Simulation summary

| crystal | symmetry | system | functional | remark | result | lab value |
|---|---|---|---|---|---|---|
| CoTiSi | P-62m | Cd at the Si position (Cd_{Si}) (next to 3 Co and 6 Ti), 1 in every 9 substituted | SOGGA11 | doubtful: the average over energy may be far from the value at the Fermi level itself, and can even change the other way | mean density of states in a window of roughly ±0.4 eV centred on EF 0.739 states/eV per atom | - |
| 2H beta-CuCNS | - | O at the N position (O_{N}), 1 in every 8 substituted | HSE06+D3(BJ) | - | calculated largest energy gap near the Fermi level 1.934 eV; calculated energy gap between occupied and unoccupied states 0.493 eV; total magnetic moment per cell 1 μB; max. atomic spin moment ms 0.327 μB | undoped CuCNS (P63mc): band gap 3.6 eV |